First-principles data

DFT (r2SCAN) run on Ga₃N₂P [I-4m2, tetragonal] finished: a-axis lattice constant = 3.432 Å, c = 14.26 Å
AM05 run on Sn₂SiGe [P6₃mc, hexagonal] (remark: doubtful: it includes the strain energy of another functional's geometry) finished: formation energy = 0.08 eV/atom
DFT (r2SCAN) run on MoWS₂Se₂ [Pmm2, orthorhombic], neutral S-site vacancy (next to 1 Mo and 2 W), 24-atom simulation cell finished: theoretical largest spacing between adjacent energy levels near the Fermi level = 0.228 eV, theoretical E_gap (HOMO-LUMO) = 0.228 eV; vs expt.: MoWS2Se2 (alloy, P63/mmc): optical gap 1.74 eV (nanostructure, UV-Vis absorbance)
DFT (r2SCAN) run on Zr10Si7 [P-31m], Sn substituting for Si (6-fold site), 1 in 21 finished: ΔE_sub = 1.98 eV
DFT-PBEsol run on AuCoIr₂La₆ [R3, rhombohedral], Pt incorporated on the Ir sublattice (next to 1 Co and 6 La), 1 of 6 replaced finished: density of states within about 0.4 eV of the Fermi energy = 0.834 states/eV per atom
rVV10 run on NbSe2 [P63/mmc], Sb substituting for Se (site 2 of 2), 1 in 32 finished: density of states within about 0.4 eV of the Fermi energy = 0.670 states/eV per atom
rVV10 run on TiZrHf₂S₈ [P3m1, trigonal], neutral antisite Zr on the Hf sublattice (site 1 of 2), 36-atom simulation cell finished: theoretical largest spacing between adjacent energy levels near the Fermi level = 0.402 eV, theoretical E_gap (HOMO-LUMO) = 0.402 eV
hybrid DFT (HSE06) run on Ca2Zn2Bi3 [P-1], neutral Bi vacancy (next to 3 Ca and 4 Zn), 28-atom cell, from the pure elements (remark: doubtful: it includes the strain energy of another functional's geometry) finished: defect formation enthalpy ΔHf = 2.07 eV
r2SCAN+D3(BJ)-ATM run on InAgSr₃(001) slab [Cmcm, orthorhombic], slab thickness = 8.5 Å finished: γ_surf = 0.60 J m-2
v2-sregTM run on Nb3Ru [Pm-3n] finished: density of states within about 0.4 eV of the Fermi energy = 0.757 states/eV per atom
DFT-PBEsol run on Hf3ZrRh2 [P4/mmm], neutral Rh vacancy, 24-atom cell finished: density of states within about 0.4 eV of the Fermi energy = 0.874 states/eV per atom
hybrid DFT (HSE06) run on Cd2HgS3 [Cmc21], (010) surface, 3.6 Å film finished: theoretical minimum direct band gap = 2.580 eV
hybrid DFT (HSE06) run on Ga8PAs7 [Fmm2], neutral Ga-on-As antisite (site 2 of 3), 32-atom cell finished: theoretical largest spacing between adjacent energy levels near the Fermi level = 0.800 eV, theoretical E_gap (HOMO-LUMO) = 0.000 eV
DFT (r2SCAN) run on Ga₂In₂P₃As, thin (11-20)-oriented layer, slab thickness of about 10 Å, surface indexed in the ordered cell finished: electron affinity = 3.73 eV
r2SCAN+rVV10 run on B3 BeTe, Br incorporated on the Te sublattice, 1 of 27 replaced (remark: doubtful: it includes the strain energy of another functional's geometry) finished: ΔE_sub = 1.40 eV
DFT (LDA) run on Ti₂Si₅C₇ [R3m, rhombohedral] finished: theoretical largest spacing between adjacent energy levels near the Fermi level = 1.050 eV, theoretical E_gap (HOMO-LUMO) = 1.050 eV
HISS run on Mg₃BN₃ [P4/mmm, tetragonal] finished: theoretical largest spacing between adjacent energy levels near the Fermi level = 1.827 eV, theoretical E_gap (HOMO-LUMO) = 1.827 eV
hybrid DFT (HSE06) run on Ga₄Fe₄Y₃(001) slab [I-43m, cubic], slab thickness = 7.3 Å finished: net magnetic moment μ = 0.94 μB per atom
PET-MAD-S 1.6 (machine-learned potential) run on MgSrGe [Pnma, orthorhombic] finished: V/N = 25.7 A^3/atom
EAM (force field) run on TiPtCuAl [F-43m] finished: V/N = 15.1 A^3/atom
DFT (LDA) run on Pu2Ni2Sn [P4/mbm], (100) surface, 10.6 Å film (remark: not the ground state) finished: vacuum work function = 3.23 eV
DFT-PBEsol run on Al₂GaCu₈(100) slab [P-1, triclinic], slab thickness = 3.5 Å finished: vacuum work function = 4.40 eV
DFT (r2SCAN) run on V₂Ti₃ZrSi₆ [Pm, monoclinic], neutral antisite Zr on the vanadium sublattice (next to 8 Si, 2 Ti and 2 V), pure-element reservoirs, 24-atom supercell finished: defect formation enthalpy ΔHf = 0.36 eV
PBEsol+SOC run on Y3CTe [Cmcm], Gd substituting for Y (14-fold site), 1 in 18 (remark: doubtful: the cells may be in different spin or electronic states, so their differences needn't come from the stated change) finished: density of states within about 0.4 eV of the Fermi energy = 0.760 states/eV per atom